## BiSbSeTe<sub>2</sub>, free-standing 2D crystal, strained +1.5% along both in-plane axes
r2SCAN+D3(BJ) results
remark: doubtful
ionization potential (IP): 5.3 eV

## HfS<sub>2</sub>, free-standing 2D crystal
HSE03 results
calculated E<sub>g</sub>^dir: 2.802 eV

## LaInO<sub>3</sub> (P3m1)
PW91 results
remark: doubtful
m<sub>h</sub>* (harmonic average over directions): 1.740 m₀

## Cd<sub>2</sub>SeTe (P3m1), (0001) in-plane biaxial strain of +1.5%
PBEsol results
E<sub>strained</sub> − E<sub>unstrained</sub>: 3.078 meV atom⁻¹
average in-plane stress (tensile positive): 1.129 GPa

## MgAgAs-type TiPtGe, (111) in-plane biaxial strain of +1%
PBEsol results
minimum optical phonon frequency ω<sub>min</sub> at the Γ point (imaginary modes negative): 192.0 1/cm

## Ba<sub>2</sub>TiSnO<sub>6</sub> (P4/mmm), (110) in-plane biaxial strain of -1%
r²SCAN results
electron band mass: 0.40 m₀

## Ru<sub>3</sub>RhN (Pm-3m)
PBE results
remark: without LO-TO splitting
top zone-centre optical mode: 361 1/cm

## rock-salt ZrN (Fm-3m), at 6 GPa
CHGNet 0.3.0 (machine-learned potential) results
average volume per atom: 12 Å³ per atom
experimental value: ZrN (Fm-3m) at ambient pressure: volume 11.99 Å³/atom (diffraction)